Calculated properties

Q: What does r2SCAN+rVV10 give for the (11-20) facet of hexagonal In-Sn-Bi compound InSnBi in P6_3/mmc, #194?
A: The surface energy is 0.5 J/m².

Task: estimate the HSE06 result for orthorhombic Rb4CuCdSnSb in Pmma, #51.
Answer: computed band gap 0.7 eV

Task: estimate the r²SCAN result for the (112) surface of SrCu2Si2 in I4/mmm.
Answer: work function 3.9 eV

Q: What does r2SCAN+rVV10 give for trigonal MgCdI4 (magnesium cadmium iodide) in P-3m1, #164?
A: The volume is 35 Å³ per atom.

Experimentally, SrGeO3 (Pm-3m) has a smallest direct gap of 3.5 eV (cubic perovskite).
Task: estimate the HSE06 result for SrGeO3 in Pm-3m.
Answer: computed least direct gap 2.73 eV

Q: What does ensemble Monte Carlo (on r2SCAN's valleys corrected by HSE06) give for orthorhombic Li2GeSe3 in Cmc2_1, #36 (bands: hse06, direction: fastest, kelvin: 300, field: 100, length: 50) (remark: with couplings borrowed from higher states)?
A: The electron mobility along the field by Monte Carlo is 31 cm²/(V s).

In the lab, Mn5Si3 (P63/mcm) shows an ordered moment of 2.3 μB (for Mn, the largest of the sites' moments).
Q: What does r²SCAN give for D8₈ Mn5Si3?
A: The largest atomic moment is 3.25 μB, the magnetisation is 1.62 T, the size of the spin polarisation at Fermi level is 8 % and the lead of parallel spins over the best other order is 88 meV per magnetic atom.

Q: What does r²SCAN give for tetragonal Al4Si (aluminum silicide) in I4/m, #87?
A: The magnetic moment is 0.0 μB per atom.